Computed values

Q: What does HSEsol give for LiTi2O4 spinel?
A: The formation energy per atom is -3.1 eV/atom.

When CoO (Fm-3m) is measured, the formation enthalpy is -237.7 kJ/mol (298 K).
Q: What does r2SCAN meta-GGA give for cubic CoO in Fm-3m?
A: The formation energy per atom is -1.1 eV/atom.

Measurements on NiS (R3m) find a formation enthalpy of -82 kJ/mol, or -0.425 eV/atom (millerite, 298.15 K).
Task: estimate the r2SCAN+D4 result for rhombohedral NiS.
Answer: formation energy per atom -0.5 eV/atom

Experiment gives ZnF2 (P42/mnm) a formation enthalpy of -764.4 kJ/mol (298 K, fluorine bomb calorimetry).
Q: What does vdW-DF3-opt2 give for tetragonal ZnF2?
A: The formation energy per atom is -2.4 eV/atom.

As measured, HgTe (F-43m) has a formation enthalpy of -33.9 kJ/mol, or -0.176 eV/atom (298 K).
Task: estimate the RPBE result for coloradoite (HgTe).
Answer: formation energy per atom -0.1 eV/atom

As measured, CsO2 (I4/mmm) has a formation enthalpy of -68.4 kcal/mol (298 K).
Q: What does PET-OMATPES (a learned potential that was trained on r2SCAN), at its own relaxed structure and not DFT's give for tetragonal CsO2 in I4/mmm?
A: The formation energy per atom is -0.9 eV/atom.

Q: What does r2SCAN+D4 give for Sc5Ge3 in P63/mcm?
A: The formation energy per atom is -0.9 eV/atom.

Task: estimate the B3LYP result for BaFe2Se3 in Pnma.
Answer: formation energy per atom -1.2 eV/atom

Q: What does B3LYP give for cubic Laves phase GdAl2?
A: The formation energy per atom is -0.6 eV/atom.

Q: What does HSE06+D3 give for delafossite CoPdO2?
A: The formation energy per atom is -1.0 eV/atom.

Experiment gives Sc5Ga3 (P63/mcm) a formation enthalpy of -475 kJ/mol (give or take 0.021, by high-temperature direct synthesis calorimetry).
Task: estimate the r2SCAN meta-GGA result for hexagonal Sc5Ga3 in P6_3/mcm.
Answer: formation energy per atom -0.6 eV/atom

Q: What does r2SCAN meta-GGA give for TlTaS3 in Pnma?
A: The formation energy per atom is -1.0 eV/atom.